Calculated properties

r²SCAN predicts that Hf1 O8 Zr3 [I-42m] has an elastic shear modulus of 67 GPa and a Young's modulus of 180 GPa.
r²SCAN predicts that N2 O3 Si3 [Cmc21] has an elastic shear modulus of 81 GPa and a Young's modulus of 205 GPa.
r²SCAN gives Al2 Sr1 Zn3 [Cmmm] an elastic shear modulus of 44 GPa and a Young's modulus of 107 GPa.
r2SCAN+rVV10 gives GdGe15Te31I [P1] an elastic shear modulus of 11 GPa and a Young's modulus of 27 GPa.
r²SCAN predicts that chalcopyrite ZnSnN2 has an elastic shear modulus of 69 GPa and a Young's modulus of 179 GPa.
GGA-PBEsol predicts that In1 Rh1 Sn1 Zr7 [P4/mmm] has an elastic shear modulus of 41 GPa and a Young's modulus of 110 GPa.
r²SCAN gives Zr3NbMoMnGe3 [Immm] an elastic shear modulus of 73 GPa and a Young's modulus of 188 GPa.
r2SCAN+rVV10 gives NiO2 [Pnma] an elastic shear modulus of 78 GPa and a Young's modulus of 195 GPa.
r²SCAN predicts that Cu3As [I-43d] has an elastic shear modulus of 42 GPa and a Young's modulus of 113 GPa.
r²SCAN gives Ga1 Ni2 Si1 [P-6m2] an elastic shear modulus of 84 GPa and a Young's modulus of 216 GPa.
r2SCAN+rVV10 predicts that cubic RbNbO3 has an elastic shear modulus of 130 GPa and a Young's modulus of 320 GPa.
r²SCAN gives As6 Cu1 Ga1 Mg1 Sn3 [P21] an elastic shear modulus of 23 GPa and a Young's modulus of 62 GPa.
r²SCAN predicts that alpha-ZnP2 [P43212] has an elastic shear modulus of 48 GPa and a Young's modulus of 118 GPa. Experiment gives ZnP2 (P43212) a shear modulus of 39.3 GPa (by ultrasound, on a single crystal).
r²SCAN gives Ni1 Pt1 W1 [Pmmn] an elastic shear modulus of 120 GPa and a Young's modulus of 315 GPa.
r2SCAN+rVV10 gives Ba1 Cu1 Pd1 [Imma] an elastic shear modulus of 20 GPa and a Young's modulus of 54 GPa.
r²SCAN gives Ge1 O6 Zr2 [I41/a] an elastic shear modulus of 68 GPa and a Young's modulus of 185 GPa.
r²SCAN predicts that Al1 Mn1 Nb6 O24 Sc4 [P-1] has an elastic shear modulus of 69 GPa and a Young's modulus of 184 GPa.
r²SCAN predicts that Heusler LuPd2Sn has an elastic shear modulus of 33 GPa and a Young's modulus of 91 GPa.
GGA-PBEsol predicts that Na1 Nb1 O3 [P-1] has an elastic shear modulus of 21 GPa and a Young's modulus of 53 GPa.
r²SCAN gives Ca4 N1 O4 Y1 [I4/m] an elastic shear modulus of 88 GPa and a Young's modulus of 212 GPa.
r2SCAN+rVV10 gives hexagonal La2O3 an elastic shear modulus of 45.6 GPa and a Young's modulus of 122 GPa.
r²SCAN gives Hg1 Ir2 Se4 [P2/m] an elastic shear modulus of 14 GPa and a Young's modulus of 38 GPa.
r²SCAN gives BaCu2O4 [P4/mnc] an elastic shear modulus of 25 GPa and a Young's modulus of 67 GPa.
r²SCAN gives Au1 In3 Na1 Pb1 [Cmcm] an elastic shear modulus of 14 GPa and a Young's modulus of 38 GPa.